DFT results

compound	space group	system	theory	remark	atomic volume [Å³ per atom]	experiment
LiScAuIn	F4̄3m	-	r2SCAN	-	18.0	-
Sr₂PtAu	Amm2	-	r2SCAN	-	27.8	-
BaPd₄O₈	R3̄m	-	PET-OMat-S (machine-learned potential)	-	16.7	-
Au₂InZn₃	P4̄m2	-	MS2	-	19.1	-
LaNiAs	I4₁md	-	r2SCAN+rVV10	-	20.3	-
WZ AlAs	-	-1.2% uniaxial strain parallel to [0001]	GFN1-xTB (tight binding)	-	21.6	unstrained AlAs (F-43m): volume = 22.67 Å³/atom (diffraction)
ordered Y₂Sc₀.₅In₀.₅N₃	Pm	-	r2SCAN	-	13.8	-
HfZr2TiN4	Pmmm	-	PBEsol	-	11.2	-
YRhC2	C2	-	PBEsol	doubtful: it relaxed to a cell whose proportions differ from the given one's by over 8%	13.0	-
TiCo₂Ni	Cmmm	-	EAM (force field)	-	12.5	-
AlPSe₄	I4̄	-	r2SCAN+rVV10	-	25.9	-
CsNaPdH2	R3m	-	PET-OMat-S (machine-learned potential)	-	26.8	-
ordered RbCd₀.₅Zn₀.₅Sb	P6̄m2	-	PBEsol0	-	34.6	-
Pb₂SnF₈	C2/m	-	HSE06	-	17.2	-
ordered Mg₀.₅Hg₀.₅S	I4₁/amd	-	AM05	-	19.4	-
Ca₃SeC₃	P6̄m2	-	PBEsol	-	18.5	-